{"compound": "Ca2 N1 Sb1 Sr1", "space_group": "P4/mmm", "method": "HSE", "volume per atom [Å^3/atom]": 24.6}
{"compound": "Ga1 Ge1 Rh1 Ru1", "space_group": "F-43m", "method": "MS2", "electronic density of states near the Fermi level (within about 0.2 eV) [states/eV per atom]": 0.205, "⟨vF⟩ [10⁵ m/s]": 3.968}
{"compound": "Mo3 N1", "space_group": "R-3c", "method": "PBEsol+DMFT", "largest long-lived d-shell local moment in the paramagnetic state [Bohr magnetons]": 0.082, "largest instantaneous d-electron local moment [Bohr magnetons]": 1.769, "quasiparticle mass enhancement": 1.138}
{"compound": "orthorhombic Cu2GeSe3", "space_group": "Imm2", "system": "+1% biaxial strain in the (010) plane", "method": "PET-OMat-S (machine-learned potential)", "volume per atom [Å^3/atom]": 22.6, "experiment": "unstrained Cu2GeSe3 (Cc): volume = 21.48 Å³/atom (293 K, diffraction)"}
{"compound": "zinc-blende BeS", "space_group": "F-43m", "system": "+1.5% biaxial strain in the (110) plane, other dimensions held", "method": "GGA-PBEsol", "energy relative to the unstrained structure [meV/atom]": 4.249, "mean in-plane normal stress in the tension-positive convention [GPa]": 3.455}
{"compound": "ordered MgS0.5Te0.5", "space_group": "P3m1", "method": "LDA", "remark": "doubtful", "harmonic average of the effective mass of holes over crystal directions [m0]": 0.449}
{"compound": "Co1 N1 Zn3", "space_group": "P4/mmm", "system": "-1% axial strain in the [001] direction", "method": "r²SCAN", "lattice parameter a [Å]": 4.158, "unit cell dimension c [Å]": 3.591, "ρ [g/cm³]": 7.196, "average nearest-neighbour interatomic distance [Å]": 2.099, "shortest bond length from Co to its first coordination sphere [Å]": 1.796, "longest Co–X distance (X = first-shell neighbor) [Å]": 1.796}
{"compound": "Ag1 Au1 Sn4", "space_group": "P4/mmm", "method": "r²SCAN", "electronic density of states near the Fermi level (within about 0.4 eV) [states/eV per atom]": 0.441, "maximum zone-centre phonon frequency ω_max of the modelled cell [1/cm]": 135.9}
{"compound": "ordered Ga0.75Al0.25P", "space_group": "P-4m2", "system": "+0.75% (001) biaxial strain", "method": "LDA+SOC", "calculated electronic band gap [eV]": 1.36}
{"compound": "Ba1 Cu2 Pt2", "space_group": "I4/mmm", "method": "optPBE-vdW", "formation energy from the elements [eV/atom]": -0.38}
{"compound": "ordered Ga0.4Al0.6As", "space_group": "R3m", "method": "GGA-PBEsol", "vt (polycrystal) [km/s]": 3.073, "Debye temperature from elastic constants [K]": 358.6}
{"compound": "Ca2AlNbO6", "space_group": "Fm-3m", "method": "GGA-PBEsol", "Hill shear modulus [GPa]": 107.4, "Young's modulus E in the Hill approximation [GPa]": 269.9, "stiffness matrix element C11 [GPa]": 339.8, "stiffness matrix element C12 [GPa]": 107.3, "stiffness matrix element C44 [GPa]": 101.9, "maximum zone-centre phonon frequency ω_max of the modelled cell [1/cm]": 892.8}
{"compound": "Ca3ZnO4", "space_group": "Pm", "method": "r2SCAN+D3(BJ)-ATM", "remark": "doubtful", "harmonic average of the effective mass of holes over crystal directions [m0]": 1.618}
{"compound": "Pt3 S8 Sn1", "space_group": "C2/m", "system": "same cell size and shape as SnPt3Se8", "method": "HSE06+D3(BJ)", "calculated min. direct gap [eV]": 1.677}
{"compound": "I4 K1 Rb2 Tl1", "space_group": "P2/m", "system": "-1.2% axial strain in the [100] direction", "method": "r²SCAN", "remark": "without LO-TO splitting", "highest-frequency Γ mode without LO–TO splitting [1/cm]": 107}
{"compound": "Hg1 Pb3 S1 Te3", "space_group": "R3m", "method": "r²SCAN", "remark": "doubtful: the gap is so narrow that the bands may be inverted", "CBM effective mass [m0]": 0.19}